Simulation summary

We ran PBEsol on a 2D sheet of NbWS$_2$Te$_2$ (remark: doubtful) and found that its work function φ is 4.9 eV.
We ran PBE on a (10$\bar{1}$0)-oriented surface of rhombohedral intermetallic AlCu [R$\bar{3}$m] (thickness t = 4.0 Å) and found that its work function φ is 4.5 eV.
When a (001)-oriented surface of rock-salt YSe [Fm$\bar{3}$m] (thickness t = 14.2 Å) is calculated with optB86b-vdW, the work function φ is 2.9 eV.
We ran PBE on a (100) film of LaGaAl (about 13 Å thick (on the ordered crystal's own axes)) and found that its work function φ is 3.2 eV.
We ran LDA on a (010)-oriented surface of monoclinic Al$_5$InN$_6$ (aluminum indium nitride) [C2/m] (thickness t = 4.4 Å) and found that its work function φ is 4.6 eV.
When the (110) surface of MnCoPd2 [Pmmm] (6.7 Å film) is calculated with PBE, the work function φ is 4.7 eV.
When a (100)-oriented surface of tetragonal CaAgNiP$_2$ (calcium silver nickel phosphide) [I$\bar{4}$m2] (thickness t = 8.1 Å) is calculated with PBE, the work function φ is 3.2 eV.
When the (111) surface of Sn [Fm-3m] (8.2 Å film) is calculated with PBE, the work function φ is 3.6 eV. As measured, Sn (A5, I41/amd) has a work function of 4.31 eV (photoelectric).
When a 2D sheet of rhombohedral TaS$_2$ (tantalum sulfide) [R$\bar{3}$m] (3L) is calculated with rSCAN, the work function φ is 5.2 eV. In experiments on TaS2 (P63/mmc), the work function is 5.6 eV.
We ran PBE on a (111)-oriented surface of Mo (thickness t = 10.0 Å) and found that its work function φ is 4.0 eV. In the lab, it shows a work function of 4.3 eV (single crystal, (111) face, thermionic emission).
We ran LDA on a P-on-Se substitution in a sheet of HfSe$_2$ (hafnium selenide) (5.56% P substitution) (remark: doubtful) and found that its work function φ is 5.8 eV.
When the (001) surface of fcc La [Fm-3m] (7.7 Å film) is calculated with PBEsol, the work function φ is 2.9 eV. In the lab, La (P63/mmc) shows a work function of 3.5 eV (photoelectric measurement).
We ran PBEsol on a (110)-oriented slab of intermetallic NbRh (approximately 8 Å thick, with Co on the outermost Rh sites) and found that its work function φ is 4.2 eV.
When a (010)-oriented surface of orthorhombic ordered Zr$_{0.5}$Ti$_{0.5}$Si$_2$ [Pmmn] (thickness t = 5.4 Å) is calculated with PBE+rVV10L, the work function φ is 4.4 eV.
We ran r2SCAN on a (11$\bar{2}$0)-oriented surface of trigonal ordered Ga$_{0.25}$Al$_{0.75}$As [P$\bar{3}$m1] (thickness t = 7.5 Å) and found that its work function φ is 5.6 eV.
We ran PBE on a (11$\bar{2}$0)-oriented surface of trigonal CrMoCN [P3m1] (thickness t = 5.6 Å) (remark: doubtful) and found that its work function φ is 4.2 eV.
When a (100)-oriented surface of orthorhombic WGeSi [Ibam] (thickness t = 12.0 Å) is calculated with PBEsol, the work function φ is 4.5 eV.
When the (10-10) surface of delafossite LaCuO2 [R-3m] (7.8 Å film) is calculated with WC, the work function φ is 3.1 eV.
We ran LDA on the (001) surface of Ru2GeSi [P21] (14.3 Å film) and found that its work function φ is 4.8 eV.
We ran PBEsol on the (001) surface of RuO2 [P42/mnm] (7.8 Å film) and found that its work function φ is 4.5 eV. Experiment gives RuO2 (P42/mnm) a work function of 5.1 eV.
When a (100)-oriented surface of tetragonal YFeNiSi$_2$ (yttrium iron nickel silicide) [I$\bar{4}$m2] (thickness t = 7.7 Å) is calculated with PBE (remark: doubtful), the work function φ is 4.2 eV.
When a (10$\bar{1}$0)-oriented surface of trigonal ZrTi$_2$C$_3$ (zirconium titanium carbide) [P$\bar{3}$m1] (thickness t = 11.0 Å) is calculated with PBE, the work function φ is 3.9 eV.
When the (010) surface of VW3 [Cmmm] (8.9 Å film) is calculated with PBEsol, the work function φ is 4.9 eV.
We ran PBE on the (010) surface of CoCuSi2 [Pmc21] (16.9 Å film) and found that its work function φ is 4.0 eV.